Computed values

Within vdW-DF3-opt2, olivine FeLiPO4 (remark: in its own antiferromagnetic order) is found to have a magnetic moment of 0.00 μB per atom. Measurements on it find a saturation moment per atom of 0.6286 μB (orthorhombic olivine, single crystal, in a saturating field, 5 K, pulsed-field magnetization).

Within B3LYP, γ-CuBr (space group F-43m) (on the r2SCAN structure) is found to have a calculated band gap of 2.47 eV. Measurements on it find a band gap of 3.08 eV.

Within LAK, rhombohedral sodium lutetium sulfide (NaLuS2) (space group R-3m) is found to have a ΔE_f of -2.10 eV/atom.

hexagonal lanthanum germanide (La5Ge3) (space group P6_3/mcm) was studied in optB86b-vdW, where its unit cell dimension a equals 8.963 Å and its c lattice constant equals 6.820 Å. As measured, it has a = 8.96, c = 6.8 Å (hexagonal).

trigonal titanium bromide (TiBr2) (space group P-3m1) was studied in optB86b-vdW, where its calculated band gap equals 0.00 eV.

Within r2SCAN+rVV10, LBO (LiB3O5) is found to have a V/N of 8.8 Å³/atom. When it is measured, the volume is 8.98 Å³/atom (123 K, diffraction).

rutile ZnF2 (space group P42/mnm) was studied in GGA-PBEsol, where its ΔE_f equals -2.30 eV/atom. Measurements on ZnF2 (P42/mnm) find a formation enthalpy of -764.4 kJ/mol (298 K, fluorine bomb calorimetry).

monoclinic In2Li2GeSe6 (space group Cc) was studied in HSE, where its ΔE_f equals -0.81 eV/atom.

Within r2SCAN+U, rhombohedral barium chromium oxide (Ba3Cr2O8) (space group R-3m) is found to have a V/N of 15.7 Å³/atom. Measurements on Ba3Cr2O8 (R-3m) find a volume of 15.68 Å³/atom (296 K, diffraction).

Within RPBE, trigonal Pd3P2S8 (space group P-3m1) (remark: it relaxed far from the starting structure) is found to have a unit cell dimension a of 7.408 Å and a c lattice constant of 10.887 Å. Measurements on it find a = 6.836, c = 7.239 Å (trigonal, single crystal).

Mn3B4 (space group Immm) was studied in rev-vdW-DF2, where its Mn spin moment equals 1.61 μ_B. Experimentally, it has an ordered moment of 0.44 μB (orthorhombic, for Mn, 4.2 K, Mn II site).

Within revTPSS, rhombohedral BiI3 (remark: it relaxed far from the starting structure) is found to have a V/N of 56.7 Å³/atom. Measurements on BiI3 (R-3) find a volume of 42.23 Å³/atom (diffraction).

Within HSE, trigonal N6H24Sb4S3O12F12 (space group P3) (remark: it relaxed far from the starting structure) is found to have a ΔE_f of -1.28 eV/atom.

Ag8SiS6 (space group Pna21) was studied in GGA-PBE (remark: it relaxed far from the starting structure), where its ΔE_f equals -0.20 eV/atom.

aragonite CaCO3 (space group Pnma) was studied in B3LYP, where its calculated band gap equals 6.50 eV.

Within HSEsol, rocksalt SrSe is found to have a V/N of 29.9 Å³/atom. When SrSe (Fm-3m) is measured, the volume is 30.23 Å³/atom (diffraction).

zincblende CuCl (with r2SCAN cell and atomic positions) was studied in an optimally tuned hybrid with spin-orbit coupling, where its calculated min. direct gap equals 3.41 eV. When CuCl (F-43m) is measured, the band gap is 3.4 eV (0 K).

Within RPBE, Fe3Si (space group Fm-3m) is found to have a ΔE_f of -0.28 eV/atom. In the lab, it shows a formation enthalpy of -93.8 kJ/mol (298 K).

FeB-type TiSi (space group Pnma) was studied in revPBE+D3, where its unit cell dimension a equals 6.357 Å, its b-axis lattice constant equals 3.578 Å and its c lattice constant equals 4.911 Å. Measurements on TiSi (Pnma) find a = 6.55, b = 3.64, c = 4.99 Å (published cell of synthetic TiSi, on the paper's own axes).

CsCl-type CsI (space group Pm-3m) (structure relaxed with r2SCAN+rVV10) was studied in G₀W₀@PBE, where its calculated min. direct gap equals 6.09 eV. In the lab, it shows a band gap of 6.2 eV.

cubic Laves phase Al2Lu was studied in HSE, where its ΔE_f equals -0.53 eV/atom.

A15 V3Si was studied in SCAN, where its ΔE_f equals -0.48 eV/atom. As measured, it has a formation enthalpy of -36.9 kcal/mol (298 K).

InVO4 (space group Cmcm) was studied in r²SCAN, where its ΔE_f equals -2.29 eV/atom.

chalcopyrite GaAgTe2 was studied in PBE0, where its ΔE_f equals -0.41 eV/atom. Experiment gives it a formation enthalpy of -0.3633 eV/atom.

Within B3LYP, orthorhombic Y-Ga compound YGa (space group Cmcm) is found to have a unit cell dimension a of 4.421 Å, a b-axis lattice constant of 10.818 Å and a c lattice constant of 4.127 Å. In experiments on YGa (Cmcm), a = 4.302, b = 10.86, c = 4.073 Å (diffraction, on the paper's own axes).

1T-SnSe2 (structure relaxed with r2SCAN+rVV10) was studied in diffusion Monte Carlo, where its cohesive energy equals 3.31 eV/atom. In the lab, SnSe2 (P-3m1) shows a cohesive energy of 3.03 eV per atom (heats of formation).

A15 SnV3 was studied in OFR2, where its ΔE_f equals -0.09 eV/atom. In experiments on it, the formation enthalpy is -66.9 kJ/mol (cubic, 298 K).

orthopyroxene MnGeO3 was studied in PBE+U, where its calculated band gap equals 1.59 eV.

Within BLYP, rocksalt TaC (space group Fm-3m) is found to have a stiffness matrix element C33 of 641 GPa, a stiffness matrix element C44 of 169 GPa and a stiffness matrix element C66 of 169 GPa. In experiments on TaC (Fm-3m), the C44 is 190 GPa (B1, single crystal, neutron data).

FeBr2 (space group P-3m1) was studied in rev-vdW-DF2 (remark: in its own antiferromagnetic order), where its magnetic moment equals 0.00 μB per atom. In experiments on FeBr2 (P-3m1), the saturation moment per atom is 1.416 μB (in a saturating field, 4.2 K, magnetization above the metamagnetic transition at 3.15 T).

Within revPBE+D3, beta-GaLiO2 (remark: of the electrons alone, at long wavelengths) is found to have a refractive index of 1.82 and a birefringence magnitude of 0.0370. In experiments on GaLiO2 (Pna21), the refractive index is 1.7653 (single crystal, at 580 nm, greatest principal value).

Within HSE06+D3, RuO2 (space group P42/mnm) (remark: in its own antiferromagnetic order) is found to have a magnetic moment of 0.00 μB per atom.